Computed values

orthorhombic MoZr2HfSi4 [Pmmm], at p = 10 GPa; DFT (PBE); DOS within ~0.2 eV of EF 0.531 states/eV per atom
hexagonal SnCdSeTe [P-6m2]; r2SCAN+D3(BJ); average volume per atom 36.2 Å³/atom
trigonal Ge3C [P3m1]; DFT (PBEsol); average volume per atom 17.0 Å³/atom
rutile SnO2 [P4_2/mnm], at p = 12 GPa; DFT (PBE); lowest zone-centre optic mode frequency (negative when imaginary) -63.79 cm⁻¹
tetragonal MnCuRbS2 [I-4m2], (001)-plane biaxial strain: -4.5%, cell clamped out of plane; DFT (PBE) (remark: doubtful: the gap is so narrow that the bands may be inverted); electron effective mass 1.82 m_e
monoclinic ordered NbSe0.25Te1.75 [Pm]; rVV10; formation energy from the elements -0.42 eV/atom
tetragonal AgSrSBr [P4/nmm]; DFT (PBEsol) (remark: doubtful); hole effective mass mh* harmonically averaged over directions 1.190 m_e
trigonal Ga3PAs2 [P3m1]; PET-MAD-S 1.6 (machine-learned potential); G_VRH 43.08 GPa; E_Hill 106.5 GPa; elastic tensor component C11 132.7 GPa; elastic tensor component C12 38.83 GPa; elastic tensor component C13 30.43 GPa; elastic tensor component C33 142.0 GPa
rhombohedral Pb2CGe [R3m], [0001]–[1-100] shear strain: +5.4%; DFT (PBEsol); N(EF) 0.257 states/eV per atom; total energy per atom referenced to zero strain 4.828 meV/atom; shear stress σs 1.085 GPa
tetragonal SnScLa [I4/mmm]; DFT (PBEsol); lowest zone-centre optic mode frequency (negative when imaginary) 62.31 cm⁻¹
orthorhombic InS [Pnnm]; PW91 (remark: doubtful: it relaxed to a cell whose proportions differ from the given one's by over 8%); average volume per atom 25.7 Å³/atom [measured: volume = 23.29 Å³/atom (diffraction)]
monoclinic Hf2ThO6 [C2/m]; DFT (PBEsol); static dielectric constant κ 16.7
trigonal ordered SnS1.5Se0.5 [P3m1], at p = 1 GPa; PBE+D3(BJ); a-axis length 3.696 Å; unit-cell parameter c 11.46 Å; crystal density 5.054 g cm⁻³; mean distance to the closest neighbouring atom 2.606 Å; min. Se–1NN distance 2.685 Å; d_max from Se to its first coordination shell 2.685 Å
tetragonal PbZrS [P4/nmm], at p = 1.5 GPa; DFT (PBEsol); average volume per atom 21.0 Å³/atom
hexagonal ordered Cs3P0.5As0.5 [P-6m2]; PET-OMat-S (machine-learned potential) (remark: without LO-TO splitting); highest phonon wavenumber at q = 0 (without LO–TO splitting) 114 cm⁻¹
trigonal AlGa5As5Sb [P3m1]; vdW-DF; theoretical bandgap 0.00 eV
tetragonal BaTiO3 [P4mm], +0.8% biaxial strain in the (110) plane; TASK; theoretical lowest direct band-gap energy E_dir 2.988 eV [measured: unstrained BaTiO3 (tetragonal, P4mm): smallest direct gap = 3.05 eV (single crystal, 298 K, from k^2 extrapolation, optical absorption edge)]
Hf3S4Se2 [P-3m1], +1% biaxial strain in the (0001) plane; PBE+D3(BJ); average volume per atom 22.8 Å³/atom
fluorite-type CuAl2; DFT (PBEsol); a-axis length 5.729 Å; crystal density 4.150 g cm⁻³; mean distance to the closest neighbouring atom 2.481 Å [measured: CuAl2 (θ, I4/mcm): density = 4.36 g/cm³]
trigonal Hf6C5N [P-3m1]; SevenNet-0 (machine-learned potential); formation energy from the elements -1.16 eV/atom
hexagonal MgAgY [P-62m]; PET-MAD-S 1.6 (machine-learned potential); compression modulus 50 GPa
trigonal ordered In0.5Ga0.5Sb [P3m1]; r2SCAN+rVV10 (remark: doubtful: it includes the strain energy of another functional's geometry); formation energy from the elements -0.16 eV/atom
rhombohedral Cu4CdS5 [R3m]; DFT (PBEsol); formation energy from the elements -0.24 eV/atom
monoclinic ordered SnS0.25Se0.25Te1.5 [Pm], at the lattice parameters of Mo4SSeTe6; DFT (PBE) (remark: doubtful: the cells may differ in a second way, such as a distortion that only some of them made, so their differences needn't come from the stated change); DOS within ~0.4 eV of EF 0.570 states/eV per atom